Simulation summary

1. TiCoNiSi6 (space group Imm2): GGA-PBEsol energy of formation -0.4 eV per atom
2. tetragonal ThPt2Si2 (space group I4/mmm): GGA-PBEsol density of states within about 0.2 eV of the Fermi level 0.503 states/eV per atom
3. trigonal La2AuAlSe5 (space group P3m1): rev-vdW-DF2 density 6.010 g/cm³, mean distance to the nearest neighbour 2.753 Å, lattice constant a 4.272 Å, lattice constant c 15.67 Å, mean distance from the La site to its 6 nearest neighbours 3.021 Å
4. rhombohedral Lu2Pt8GaSb (space group R3m), at 5 GPa: GGA-PBEsol change in volume -2.786 %
5. tetragonal Sr2RuNbO6 (space group P4/mmm), +1% uniaxial strain along [110]: PW91 computed band gap 0.0 eV
6. cubic K3BiCl6 (space group Fm-3m): GGA-PBEsol computed smallest direct gap 3.948 eV
7. monoclinic Hf3Ti5Si8 (space group Pm): GGA-PBE (remark: doubtful: the average over energy may be far from the value at the Fermi level itself, and can even change the other way) density of states within about 0.4 eV of the Fermi level 0.390 states/eV per atom
8. trigonal HfZrS4 (space group P-3m1): PBE+D3(BJ) volume 22 Å³ per atom
9. α-PbO2-type SnO2 (space group Pbcn): r²SCAN computed smallest direct gap 2.025 eV [lab value: SnO2 (Pbcn): band gap = 3.74 eV (film, optical transmission)]
10. rhombohedral MnPSe3 (space group R-3), +3% shear strain between [11-20] and [1-100]: DFT-LDA (remark: doubtful) hole mass (harmonic mean over directions) 0.993 m_e
11. tetragonal BaSr2Sn3O9 (space group P4/mmm): r²SCAN volume 14 Å³ per atom
12. orthorhombic Al3As2Sb (space group Imm2), +1% biaxial strain in the (001) plane: r2SCAN+D3(BJ) volume 25 Å³ per atom